Computed values

crystal	space group	system	functional	remark	result	expt.
CaLaPTe	R3m, rhombohedral	-	HSE06+D3	-	atomic volume 28.3 A^3/atom	-
(310)-oriented GeS2 surface	Ibam, orthorhombic	-	r2SCAN	-	surface formation energy 0.04 J m⁻²	-
CuInS3Zr	Cmcm, orthorhombic	-	r2SCAN+rVV10	-	atomic volume 20.6 A^3/atom	-
Fe3Ni9Zn2P7	P-6	-	r2SCAN	-	mass density 7.11 g/cm^3; energy above the convex hull of competing phases 83 meV per atom; E_coh per atom 4.31 eV per atom; density of states at the Fermi energy 0.47 per eV per atom	-
YCuSe2	Pnma	(001) surface	r2SCAN	-	surface formation energy 0.42 J m⁻²	-
Cd2F4Pb2S3Sr	C2, monoclinic	-	r2SCAN	-	net magnetization 0.00 μB per atom	-
Si5O(AsO4)6	P-31c	-	r2SCAN	-	net magnetization 0.00 μB per atom	-
Al15As31Ga16Si2	P1, triclinic	-	HSE06	-	calculated E_gap with SO coupling 1.74 eV	-
Mg5PbPd5Rh	Cmmm, orthorhombic	-	r2SCAN	-	formation energy from the elements -0.58 eV per atom	-
CeTi7O16	Cm	-	r2SCAN	-	mass density 4.19 g/cm^3; energy above the convex hull of competing phases 43 meV per atom; E_coh per atom 6.76 eV per atom	-
K4MnNb2Te8	P-1, triclinic	-	r2SCAN+rVV10	-	atomic volume 37.8 A^3/atom	-
ordered Hf0.875Zr0.125O2	P1, triclinic	-	r2SCAN	-	compression modulus 220 GPa	-
orthorhombic perovskite O3SrZr	Pnma, orthorhombic	-	r2SCAN	-	atomic volume 13.9 A^3/atom	volume = 13.79 Å³/atom (diffraction)
HgSe	P1, triclinic	-	r2SCAN+rVV10	with most of the surface rearranged	surface area fraction of the dominant form on the equilibrium crystal shape 45 %	-
Mg4ZnSe5	R3m	neutral Zn vacancy	r2SCAN+rVV10	-	change in total supercell magnetisation on introducing a vacancy 0.00 μB	-
CuZn2InO4	P-3m1	-	r2SCAN	-	mass density 6.11 g/cm^3; energy above the convex hull of competing phases 0 meV per atom; E_coh per atom 4.07 eV per atom	-
Ba6OSb2	I4/mcm, tetragonal	-	r2SCAN	-	net magnetization 0.22 μB per atom	-
Ag24In7Si	Pm-3m, cubic	-	r2SCAN	-	compression modulus 92 GPa	-
BaHf4Se12Y2	C2/m, monoclinic	nonmagnetic calculation	r2SCAN+rVV10	-	formation energy from the elements -1.79 eV per atom	-
(311)-oriented TiSi2-type Ge2Ti surface	-	slab: large	RPBE	-	energy of hydrogen adsorption with the revised Perdew–Burke–Ernzerhof (RPBE) functional 0.05 eV; energy of nitrogen adsorption with the revised Perdew–Burke–Ernzerhof (RPBE) functional -0.59 eV; ΔE_H* − ΔE_N* (RPBE) 0.64 eV	-
(-212)-oriented H2Mg3N2O2Se6Y6 surface	P-1, triclinic	-	r2SCAN	-	surface formation energy 0.63 J m⁻²	-
BaZnOTe	Cmcm	-	HSE06	-	calculated band gap 2.49 eV	-
(110)-oriented AuBi12O28Ta3 surface	P1, triclinic	-	r2SCAN	may be polar	surface formation energy 0.58 J m⁻²	-
Bi7ILa7O32Pm	P1, triclinic	-	PBEsol	-	shear elastic modulus 41 GPa; E 109 GPa	-
Hf10KLa6S20Se6	C2/m, monoclinic	-	r2SCAN	-	atomic volume 25.1 A^3/atom	-
CuO12RbU2V2	P2_1/c, monoclinic	N_O	the study of a defect (r2SCAN, against HSE06's band edges)	-	defect formation enthalpy at mid-gap EF under the growth conditions most favourable to the defect 3.56 eV	-
Al2GaTe3	Cmc2_1, orthorhombic	-	r2SCAN+D4	-	mass density 4.42 g/cm^3; energy above the convex hull of competing phases 2 meV per atom	-
Bi3C4Ga2Ti8	R3m, rhombohedral	-	r2SCAN	-	formation energy from the elements -0.70 eV per atom	-
AuLaMn2O12Te2	P-1, triclinic	-	r2SCAN+U	-	atomic volume 13.6 A^3/atom	-
ordered Mg0.5Zn0.5O	Pmmn, orthorhombic	-	DD-RSH-CAM with spin-orbit coupling	-	calculated band gap 5.82 eV	Mg0.5Zn0.5O (alloy, P63mc): band gap = 4.5 eV (film)
BaSrS2	R-3m	-	r2SCAN+rVV10	-	compression modulus 50 GPa	-
Ge2Lu2O7	P2_1, monoclinic	-	r2SCAN	-	net magnetization 0.00 μB per atom	-